We ran HSE06 on cuprous aluminum chloride (CuAlCl₄) [Cmmm] (at 6 GPa) and found that its calculated band gap is 3.25 eV. Measurements on CuAlCl4 (P-42c) at ambient pressure find an optical gap of 4.3 eV (powder, diffuse reflectance edge).
When ReMoO₆ [P42₁2] (-3% biaxial strain parallel to (100), zero out-of-plane strain) is calculated with optB88-vdW, the calculated band gap is 0.00 eV.
When AuCuGa₂O₄ [P-6m2] is calculated with HSEsol, the calculated band gap is 1.45 eV.
When InVAs2I2 [Cm] is calculated with vdW-DF-cx, the calculated band gap is 0.00 eV.
We ran PBE on InGaAlP₃ [P3m1] and found that its calculated band gap is 0.97 eV.
We ran HSE06@PBE on rock-salt CaO [Fm-3m] (at 6 GPa) and found that its calculated band gap is 5.61 eV. In experiments on CaO (Fm-3m) at ambient pressure, the band gap is 6.9 eV (direct, optical).
We ran PBE0 on Al₂NP [P-6m2] and found that its calculated band gap is 1.97 eV.
We ran LDA on VPtSSe₃ [P3m1] (ε_biax = -0.8% in the (0001) plane) and found that its calculated band gap is 0.00 eV.
We ran TPSS on tungsten monocarbide (WC) [P6₃mc] and found that its calculated band gap is 0.00 eV. Measurements on WC (P-6m2) find a band gap of 0 eV (a metal, no gap).
We ran HSE06 on wurtzite CuCl [P63mc] and found that its calculated band gap is 2.37 eV. Measurements on CuCl (F-43m) find a band gap of 3.3 eV (at the zone centre).
When WMo₃SeTe₇ [P3m1] (-1.5% axial strain in the [11-20] direction) is calculated with PBE, the calculated band gap is 0.57 eV.
We ran PBEsol on a nanosheet of ZrPtSe₂Te₂ (biaxial strain ε_∥ = +3%) and found that its calculated band gap is 0.45 eV.